crystal & space group & functional & result & experimental value \\
\hline
monoclinic potassium indium neptunium bromide K₂InNpBr₈ & #10 & r2SCAN+rVV10 & saturation magnetisation μ_0M_s 0.11 T & - \\
trigonal cesium strontium uranium chloride CsSrUCl₆ & #163 & r2SCAN+U & saturation magnetisation μ_0M_s 0.097 T & - \\
orthorhombic YCo₃ intermetallic & #63 & DFT-r2SCAN & saturation magnetisation μ_0M_s 0.83 T; DOS spin polarization at EF -36 % & YCo3 (R-3m): net moment 0.45 μB/atom (by vibrating-sample magnetometry, on a powder) \\
tetragonal MnNi₉Cu₂ intermetallic & #123 & DFT-r2SCAN & saturation magnetisation μ_0M_s 0.80 T; DOS spin polarization at EF -53 % & - \\